TiO2-II (Pbcn), Cu_Ti, Cu doping level: 6.25% by r²SCAN => calculated widest gap near the Fermi level 2.166 eV, calculated gap between filled and empty levels 0.244 eV [observed: TiO2 (Pbcn): optical gap = 3.18 eV (nanostructure, roughly, taken as an indirect gap, at an unstated temperature, by EELS and diffuse reflectance, on a nanocrystalline powder)]
As2Te3, Cl_Te (3-fold site) in a sheet, Cl doping level: 8.33% by DFT-LDA (remark: doubtful: the moment doesn't fit the electron count, so bands are partly filled on this k-mesh) => calculated widest gap near the Fermi level 0.453 eV, calculated gap between filled and empty levels 0.000 eV
SrP4 (P21/c) by DSH => calculated widest gap near the Fermi level 1.010 eV, calculated gap between filled and empty levels 1.010 eV
ordered In0.2Ga0.8As (I-4m2), neutral V_As (site 3 of 3), 30-atom simulation cell by AM05 => calculated widest gap near the Fermi level 0.608 eV, calculated gap between filled and empty levels 0.000 eV [observed: In0.2Ga0.8As (alloy, F-43m): band gap = 1.13 eV (film, 300 K, direct, epitaxial single crystal on (100) GaAs, n = 1e17 to 1e18 cm-3, electroreflectance)]